Simulation summary

* In₂B₂As₃Sb (Fmm2, orthorhombic): DFT-PBEsol heat of formation 0.26 eV per atom
* Ba₄Ni (Pm-3m, cubic): DFT (LDA) Poisson's ratio (Voigt–Reuss–Hill average) 0.309, v_L (polycrystal) 2.598 km/s, polycrystalline shear wave velocity 1.366 km/s, Debye temperature from elastic constants 132.3 K
* RhNiCu2Al4 (Imma): DFT-HSE06 calculated band gap 0.00 eV
* C₁₀H₆N₄O₄ (Fmmm, orthorhombic), 1.5 GPa: r²SCAN+D3(BJ) a-axis length 5.669 Å, length of lattice vector b 8.721 Å, lattice parameter c 17.11 Å, crystal density 1.933 g/cm^3, average nearest-neighbour interatomic distance 1.179 Å, minimum first-shell coordination distance d_min of N 1.055 Å; vs measured: C10H6N4O4 (Fmmm): a = 6.117, b = 8.97, c = 17.25 Å (293 K, diffraction, on the paper's own axes)
* Pb5Sn2Te7 (Immm), Immm order with 43% unlike pairs: DFT-r2SCAN relative energy taking the Immm atomic ordering with 48% unlike-species pairs as zero -0.063 meV/atom
* Co₄PtNi₄ (I4/mmm, tetragonal), under uniaxial strain of +2.4% in the [100] direction, other dimensions fixed: DFT-PBEsol calculated band gap 0.00 eV
* Ni₂CoCuIn₂ (P3m1, trigonal): TM net magnetic moment μ 0.20 μB/atom
* Ba₃Sb₂Si₂ (Immm, orthorhombic): PET-OMat-S (machine-learned potential) lowest Γ-point phonon frequency excluding acoustic modes (imaginary reported as negative) -104.7 1/cm
* Zr₆CoSe₂ (P-62m, hexagonal): optPBE-vdW heat of formation -0.72 eV per atom
* Cu2CdSiSe2Te2 (Fmm2): DFT-r2SCAN V/N 25.1 Å³/atom
* C6H5N3OS (P21): rVV10 V/N 10.2 Å³/atom; vs measured: volume 10.86 Å³/atom (diffraction)
* UPSe (P4/nmm, tetragonal): PBEsol+SOC (remark: doubtful) DOS within ~0.2 eV of E_F 1.556 states/eV per atom, largest on-site spin moment 1.464 μB, maximum magnitude of the site-projected orbital moment 1.983 μB; vs measured: ordered moment 1.35 μB (for U, 4 K, neutron powder diffraction)
* ZrCrAs (Pnma, orthorhombic), at the lattice parameters of ZrCrP: r²SCAN+rVV10 DOS within ~0.4 eV of E_F 0.397 states/eV per atom, largest on-site spin moment 2.672 μB
* LiCoN (Pmn2₁, orthorhombic), biaxially strained by +4.5% in the (010) plane: WC DOS within ~0.2 eV of E_F 0.593 states/eV per atom
* Ga2Al2PSb3 (C2): DFT-PBEsol (remark: without LO-TO splitting) ω_max(Γ) 395 1/cm
* Cu₁₀AlPt (P-62m, hexagonal): vdW-DF-cx V/N 11.9 Å³/atom